DFT results

O8Ti3Zn2(0001) surface in No. 166, 4.7 Å thick film; rigid-ion Morse (force field); specific surface energy: 0.7 J m-2
Mn2NiZn(1 1 0) surface in No. 123, 8.3 Å thick film; PBE; specific surface energy: 1.5 J m-2
Mo (molybdenum), (1 1 0) surface plane, 20.1 Å thick film; PBE; specific surface energy: 2.9 J m-2 [experimental value: Mo (Im-3m): mean surface energy 3 J/m²]
Al2Co(0 0 1) surface in No. 10, 19.0 Å thick film; RPBE (remark: doubtful: it includes the strain energy of another functional's geometry); specific surface energy: 1.6 J m-2
Ag3V(1 1 1) surface in No. 221, 7.2 Å thick film; PBE; specific surface energy: 0.9 J m-2
AlTa(0 1 0) surface in No. 65, 10.5 Å thick film; LDA (remark: doubtful: it includes the strain energy of another functional's geometry); specific surface energy: 2.3 J m-2
Sc2InN3 in C2/m, (100) surface, 14.4 Å film; PBE (remark: doubtful: it includes the strain energy of another functional's geometry); specific surface energy: 1.9 J m-2
AlAsGaN(11-20) surface in No. 156, 7.1 Å thick film; RPBE (remark: doubtful: it includes the strain energy of another functional's geometry); specific surface energy: -0.1 J m-2